First-principles data

DFT-HSE06 gives Hf3Sn2S5Se5 in P3m1 a computed widest gap near the Fermi level of 1.022 eV and a computed gap between filled and empty levels of 1.022 eV.
DD-r2SCANH predicts that an As_Se center (next to 1 Cu and 2 Ga) in tetragonal CuInGa4Se8 in P-42m, No. 111 (1/16 substitution) has a computed widest gap near the Fermi level of 0.577 eV and a computed gap between filled and empty levels of 0.000 eV.
r2SCAN-L gives α-cristobalite SiO2 in P41212, No. 92 a computed widest gap near the Fermi level of 5.838 eV and a computed gap between filled and empty levels of 5.838 eV. Experimentally, SiO2 (phase not stated) has a band gap of 9.0 eV (300 K).
HLE16 predicts that Mo substituting for U in KUO3 in Pm-3m (1 in 7) has a computed widest gap near the Fermi level of 1.069 eV and a computed gap between filled and empty levels of 0.000 eV.
HSE06+D3(BJ) predicts that a Br_S center (site 9 of 9) in monoclinic Sn4PtS9Se in Cm, No. 8 (doped with 5.56% bromine) has a computed widest gap near the Fermi level of 1.692 eV and a computed gap between filled and empty levels of 0.000 eV.
DD-RSH-CAM predicts that Ge substituting for P (site 1 of 4) in orthorhombic SiP2 in Pnma (1 in 32) (remark: doubtful) has a computed widest gap near the Fermi level of 0.872 eV. When undoped SiP2 (Pnma) is measured, the optical gap is 2.06 eV (5.5 K, A-exciton photoluminescence).
DD-r2SCANH predicts that an Al_O center in CaC2-type BaO2 (1/32 substitution) (remark: doubtful: the run may have ended in a false, metastable or unconverged electronic or spin state) has a computed widest gap near the Fermi level of 2.979 eV and a computed gap between filled and empty levels of 0.000 eV.
DD-r2SCANH gives a Cd_Mg× center in trigonal MgCd5S6 in P3m1, No. 156 (simulation box of 48 atoms) a computed widest gap near the Fermi level of 2.985 eV and a computed gap between filled and empty levels of 2.985 eV.
r2SCAN+rVV10 predicts that Pb substituting for Y (site 1 of 2) in cubic Y2O3 in Ia-3 (1 in 16) has a computed widest gap near the Fermi level of 2.850 eV and a computed gap between filled and empty levels of 0.337 eV. When undoped Y2O3 (Ia-3) is measured, the band gap is 5.5 eV.
DFT (LDA) gives a Cd_Bi center (site 2 of 2) in trigonal GeBi4Te7 in P-3m1, No. 164 (1/12 substitution) a computed widest gap near the Fermi level of 0.557 eV and a computed gap between filled and empty levels of 0.000 eV. In the lab, undoped GeBi4Te7 (P-3m1) shows a band gap of 0.21 eV (powder, temperature dependence of resistivity in the intrinsic region).
HISS predicts that a Cl_O center in tetragonal Cs3IrO4 in I4/mmm, No. 139 (1/16 substitution) has a computed widest gap near the Fermi level of 1.864 eV, a computed gap between filled and empty levels of 1.864 eV, a net spin moment of the cell of 7 μB and a largest spin moment on one atom of 0.858 μB.
GW (G₀W₀@r2SCAN) predicts that P substituting for O (next to 3 Ca and 3 Mg) in Ca2MgO3 in P-3m1 (1 in 12) has a computed widest gap near the Fermi level of 2.716 eV and a computed gap between filled and empty levels of 1.633 eV.